Simulation summary

crystal & space group & case & functional & remark & result & experiment \\
\hline
L10 NiFe & - & - & GGA-PBEsol & - & lowest zone-centre optic mode frequency (negative when imaginary) 214.4 1/cm & - \\
Y2ScInN4 & P4/mmm & -1.5% biaxial strain in the (001) plane, other dimensions held & r²SCAN & without LO-TO splitting & maximum zone-center phonon frequency (no LO-TO splitting) 508 1/cm & - \\
In & Cmcm & - & HSE & doubtful: the k-mesh, or the interpolation on it, may be too coarse & density of states N(E) averaged over approximately EF ± 0.2 eV 0.410 states/eV per atom & - \\
KLi2F3 & Immm & +0.8% biaxial strain in the (010) plane & GGA-PBEsol & - & lowest zone-centre optic mode frequency (negative when imaginary) 121.3 1/cm & - \\
ordered CdBr0.75Cl1.25 & Pm & - & r2SCAN+D3(BJ) & - & average distance from Br to its 3 nearest neighbors 2.760 Å; average distance from Cl to its 3 nearest neighbors 2.654 Å & - \\
Ti2ZrMoN4 & P-6m2 & - & PET-OMAD-S (machine-learned potential) & - & elastic stiffness coefficient c44 126.4 GPa; Poisson's ratio (Hill) 0.272; polycrystalline P-wave velocity 8.164 km s⁻¹; polycrystalline shear wave velocity 4.566 km s⁻¹; Debye temperature derived from elastic moduli 697.8 K & - \\
AgCuV2O4 & P-6m2 & - & HSE03 & doubtful: it relaxed to a cell whose proportions differ from the given one's by over 8% & max. atomic spin moment ms 1.675 μB & - \\
Bi2Se3 & P21/m & - & r²SCAN & - & average volume per atom 31.9 Å3/atom & Bi2Se3 (R-3m): volume 28.38 Å³/atom (diffraction) \\